DFT results

formula; symmetry; case; observed; method; remark; valence band maximum below the vacuum level [eV]
rhombohedral GeSe; R3m; freestanding sheet, 1 layer; GeSe (orthorhombic (GeS-type, Pnma)): ionisation energy = 5.47 eV (photoemission); rev-vdW-DF2; doubtful; 6.23
ordered Cd0.4Zn0.6S; R3m; (11-20) facet, 5.9 Å film; -; AM05; -; 6.10